Simulation summary

Measurements on ZnTe (F-43m) find a volume of 28.22 Å³/atom (diffraction). tetragonal zinc telluride (P4_2/mnm, #136) was studied in HSE, where its atomic volume equals 30.6 Å³/atom.

Within GGA-PBEsol, monoclinic IrRuRh3Pt2 (Cm, #8) is found to have an atomic volume of 14.0 Å³/atom.